Calculated properties

Crystal	Symmetry	System	Method	Remark	Result	measured
ordered InP$_{0.6}$As$_{0.4}$	I-4m2, tetragonal	-	MACE-MPA-0 (machine-learned potential)	without LO-TO splitting	highest optical phonon frequency at Γ 313 cm-1	-
ZnCa$_{2}$O$_{2}$Cl$_{2}$	I4/mmm, tetragonal	pressurized to 10 GPa	PET-OMAD-S (machine-learned potential)	-	atomic volume 14.4 Å^3/atom	-
Zr$_{3}$Si$_{3}$N$_{8}$	P-6, hexagonal	-	r2SCAN meta-GGA	doubtful	hole conductivity effective mass (directional harmonic mean) 3.098 m₀	-
ZrSn3S8	R-3m	+0.8% uniaxial strain along [0001]	r2SCAN+D3(BJ)-ATM	-	lowest ω$_{opt}$(Γ) (< 0 if imaginary) 26.25 cm-1	-
Y2InN3	P-3m1	-	PET-OMat-S+D3(BJ) (machine-learned potential)	-	compression modulus 164 GPa	-
half-Heusler CoTiSb	-	(111)-plane biaxial strain: -3%	LAK	-	energy relative to the unstrained structure 27.93 meV/atom; avg. in-plane stress (+ = tension) -8.848 GPa	-
Al$_{2}$NiCo	Pm, monoclinic	-	PET-OMat-S (machine-learned potential)	-	polycrystalline shear wave velocity 3.276 km s⁻¹; Debye temperature from elastic constants 479.6 K	-
In$_{2}$CdSe$_{4}$	I-42m, tetragonal	pressurized to 1.5 GPa	B3LYP	-	computed E$_{g}$^dir 1.834 eV	In2CdSe4 (β) at ambient pressure: smallest direct gap 1.49 eV (300 K, absorption)
FeZr$_{2}$	I4/mcm, tetragonal	-	DFT-LDA	-	D(E) averaged from about 0.2 eV below to about 0.2 eV above E$_{F}$ 0.996 states/eV per atom	-
TaWSe$_{2}$Te$_{2}$	P3m1, trigonal	-	r2SCAN meta-GGA	doubtful: it includes the strain energy of another functional's geometry	heat of formation -0.48 eV atom⁻¹	-
ordered In$_{0.75}$Ga$_{0.25}$N	P3m1, trigonal	ε$_{biax}$ = +2% in the (0001) plane, all other strains zero	GFN1-xTB (tight binding)	-	energy relative to the unstrained structure 6.998 meV/atom; avg. in-plane stress (+ = tension) 3.316 GPa	-
ordered Sc$_{0.5}$Al$_{0.5}$N	P3m1, trigonal	-	DFT (PBEsol)	-	calculated density 3.383 g/cm3; mean NN distance 1.940 Å; cell length a 3.327 Å; lattice constant c 5.118 Å; mean distance d$_{avg}$ of the 4 nearest atoms from the Sc site 2.049 Å	-
Hf5Si4N	R-3m	-	MACE-MPA-0 (machine-learned potential)	-	elastic constant C$_{44}$ 104.6 GPa; VRH Poisson's ratio 0.348; polycrystalline longitudinal elastic wave velocity v$_{l}$ 4.582 km s⁻¹; polycrystalline shear wave velocity 2.214 km s⁻¹; Debye temperature from elastic constants 286.7 K	-
Ni$_{2}$CdO$_{4}$	Fd-3m, cubic	ISPIN = 1	DFT (PBEsol)	doubtful	D(E) averaged from about 0.4 eV below to about 0.4 eV above E$_{F}$ 0.792 states/eV per atom	-
Nb$_{2}$HfCN$_{2}$	P3m1, trigonal	-	PET-OMat-S (machine-learned potential)	-	lowest ω$_{opt}$(Γ) (< 0 if imaginary) 108.4 cm-1	-
GaN	-	(10-10)-plane biaxial strain: +0.8%	Tersoff (force field)	-	atomic volume 11.5 Å^3/atom	unstrained GaN (P63mc): volume 11.52 Å³/atom (diffraction)